PrRu3B2 (P6/mmm): theory against experiment

Lattice constant a
- calculated, PBEsol: 5.477 Å
- measured: 5.554 Å (hexagonal CeCo3B2 type)
- measured: 5.532 Å (diffraction)

Lattice constant c
- calculated, PBEsol: 2.952 Å
- measured: 3.015 Å (diffraction)
- measured: 3.006 Å (diffraction)

Volume
- calculated, r2SCAN: 13.5 Å³/atom
- calculated, SevenNet-0 (machine-learned potential): 13.74 Å³/atom
- calculated, PBEsol: 12.78 Å³/atom
- calculated, PBE: 13.69 Å³/atom
- measured: 13.32 Å³/atom (diffraction)
- measured: 13.38 Å³/atom (diffraction)